GGA-PBEsol gives ordered HgS₀.₈₇₅Se₀.₁₂₅ in P3m1, trigonal a lowest Γ-point phonon frequency excluding acoustic modes (imaginary reported as negative) of 13.92 cm^-1, an average κ_L at 300 K of 1.027 W m-1 K-1, a lattice thermal conductivity κ_⊥ (normal to c) at 300 K of 0.958 W m-1 K-1, a phonon thermal conductivity along the c-axis at 300 K of 1.167 W m-1 K-1 and an orientation-averaged phonon thermal conductivity at 300 K for isotopically pure material of 1.030 W m-1 K-1. rSCAN gives Ta₂Sn in I4/mmm, tetragonal (remark: doubtful: it includes the strain energy of another functional's geometry) an E_f of 0.0 eV atom⁻¹. MACE-MPA-0 (machine-learned potential) predicts that RbFeO₃ in R3̄m, rhombohedral has an incompressibility of 46 GPa. PBEsol+SOC predicts that HfTiRu2 in Fm-3m (+2.4% biaxial strain in the (001) plane) has a DOS near E_F (about ±0.2 eV) of 0.241 states/eV per atom and a mean Fermi speed of 4.096 10⁵ m/s. GGA-PBEsol predicts that Ga₂STe₂ in Cc, monoclinic has a CBM effective mass of 0.25 m_e. GGA-PBEsol gives Rb₆Au₄BrCl in I4/mmm, tetragonal a CBM effective mass of 0.31 m_e. r2SCAN+D3(BJ)+SOC gives SrAg₅ in F4̄3m, cubic (at 2 GPa) an atomic volume of 20 Å3/atom. In the lab, SrAg5 (P6/mmm) at ambient pressure shows a volume of 21.47 Å³/atom (diffraction). AM05 predicts that rhodium aluminide in P4/mmm, tetragonal has a calculated band-gap energy of 0.0 eV. PET-OMat-S (machine-learned potential) predicts that Cr₆AlGaN₂ in Fm3̄m, cubic has an isotropic shear modulus μ (Hill approximation) of 83.31 GPa, an isotropic Young's modulus in the Voigt–Reuss–Hill (VRH) scheme of 217.0 GPa, a single-crystal elastic constant C11 of 337.1 GPa, a single-crystal elastic constant C12 of 105.9 GPa, a single-crystal elastic constant C44 of 66.74 GPa and a polycrystalline Poisson's ratio ν (Hill average) of 0.302. TASK gives ZrRhBi in F4̄3m, cubic a CBM effective mass of 1.47 m_e. MACE-MPA-0 (machine-learned potential) gives InSb-IV in Cmcm (-1.2% uniaxial strain along [001]) (remark: doubtful: it relaxed to a cell whose proportions differ from the given one's by over 8%) an atomic volume of 29 Å3/atom. Experimentally, unstrained InSb (F-43m) has a volume of 34.12 Å³/atom (diffraction). r2SCAN-L gives CaCuSn in P4/nmm, tetragonal an atomic volume of 23 Å3/atom.